MnCu [R-3m, #166], (10-10) facet, d_slab = 3.5 Å | PET-MAD-S 1.6 (machine-learned potential) | surface formation energy 2.45 J/m2
HfCoNiSi2 [C2/m] | MACE-MPA-0 (machine-learned potential) | incompressibility 171 GPa
rocksalt silver chloride [Fm-3m, #225], (1 1 0) facet, d_slab = 3.9 Å | HSE06@PBE | ionization energy 7.17 eV [observed: AgCl (Fm-3m): ionisation energy = 6 eV (photoemission threshold)]
ZnGeAs2 [R3m] | PBE+D3(BJ) | calculated bandgap 0.00 eV [observed: ZnGeAs2 (I-42d): band gap = 1.15 eV]
Hf2ZrTi3H6 [Pm, #6] | vdW-DF-cx | N(E) within ~0.4 eV of EF 0.577 states/eV per atom | ΔE_mix vs. Pm ZrTiH2 and Pm HfTiH2 2.089 meV per atom
TaNbP2 [Imm2, #44], (1 0 0) facet, d_slab = 10.0 Å | DFT (PBE) | vacuum work function 4.03 eV
fcc aluminum, (1 1 0) facet, d_slab = 11.4 Å | vdW-DF-cx | vacuum work function 3.97 eV [observed: work function = 4.35 eV (single crystal, (110) face, clean surface)]
Nowotny–Juza lithium zinc nitride | DFT (PBE) | lattice parameter along the a axis 4.926 Å | mass density 4.797 g/cm³ | nearest-neighbor distance averaged over all atoms 2.133 Å | shortest nearest-neighbor distance 2.133 Å [observed: a = 4.89 Å (C1 type, ordered), density = 4.61 g/cm³ (antifluorite type)]
In2Ga4AsSb5 [Pm] | PET-MAD-S 1.6 (machine-learned potential) | incompressibility 47 GPa
Ti2HfCN2 [Immm, #71], (0 1 0) facet, d_slab = 8.8 Å | DFT (PBEsol) | N(E) within ~0.2 eV of EF 0.308 states/eV per atom
YSc2N3 [C2/m, #12], V_N^0 (site 3 of 4), 24-atom supercell, referenced to the pure elements | DFT (PBEsol) (remark: doubtful: it includes the strain energy of another functional's geometry) | formation energy E_f 3.51 eV
Sc3RuIr2P3 [Amm2, #38] | DFT (PBEsol) | lattice parameter along the a axis 3.790 Å | length of lattice vector b 11.00 Å | c 6.352 Å
L12 FePd3 [Pm-3m, #221], (1 1 1) facet, d_slab = 6.6 Å | MEAM (force field) | surface formation energy 1.78 J/m2
Ba4HfZrPb2O12 [I4/mmm, #139] | DFT (PBEsol) | enthalpy of formation -2.61 eV atom⁻¹
α-zirconium monosilicide [Pnma, #62], (0 0 1) facet, d_slab = 10.6 Å | DFT (PBEsol) | N(E) within ~0.2 eV of EF 0.694 states/eV per atom
zinc-blende AlP [F-43m], Zn substituting for Al, 1 in 16 | PET-OMAD-S+D3(BJ) (machine-learned potential) | substitutional energy 1.31 eV
Ag2IBr [P4/nmm, #129] | PBE+D3(BJ) (remark: doubtful: it includes the strain energy of another functional's geometry) | enthalpy of formation -0.46 eV atom⁻¹
InMnPCl [R3m, #160] | rev-vdW-DF2 | enthalpy of formation -0.40 eV atom⁻¹
r-boron nitride [R3m, #160], 2D sheet, 1 layer thick | PBE0@PBE | EA 0.68 eV [observed: BN (cubic, F-43m): electron affinity = -0.3 eV]
PdAgCu2 [P4/mmm, #123], Cu_Ag^0, 32-atom supercell, referenced to the pure elements | DFT (PBEsol) | formation energy E_f -0.08 eV
AgCuIn4 [I422, #97] | DFT (r2SCAN) | enthalpy of formation -0.02 eV atom⁻¹
Ti2CN [R-3m, #166] | DFT (r2SCAN) | V/N 9.8 Å³/atom
SnSiO4 [F222, #22] | SevenNet-l3i5+D3(BJ) (machine-learned potential) | largest normal-mode wavenumber at the simulation cell's Brillouin-zone center 1154 cm⁻¹
CdCl2 (cadmium chloride) [R-3m, #166], 2D sheet, 3-layer slab | HSE06@PBE | calculated bandgap 4.94 eV [observed: bulk CdCl2 (R-3m): band gap = 6.4 eV (single crystal, near-normal-incidence reflectance)]